Calculated properties

compound & space group & system & method & volume per atom [A^3/atom] & lab value \\
\hline
α-Zr$_{2}$N$_{2}$S & - & at 4 GPa & PBEsol & 14 & Zr2N2S (P-3m1) at ambient pressure: volume = 14.43 Å³/atom (diffraction) \\
BaAlGeH & P3m1 & -2% biaxial strain in the (0001) plane & PBEsol & 20 & unstrained BaAlGeH (P3m1): volume = 21.32 Å³/atom (300 K, diffraction) \\
Ti$_{2}$Ga & #194 & - & LDA & 15 & volume = 16.15 Å³/atom (diffraction) \\
half-Heusler ZrNiSn & - & - & PBEsol & 19 & volume = 18.91 Å³/atom (diffraction) \\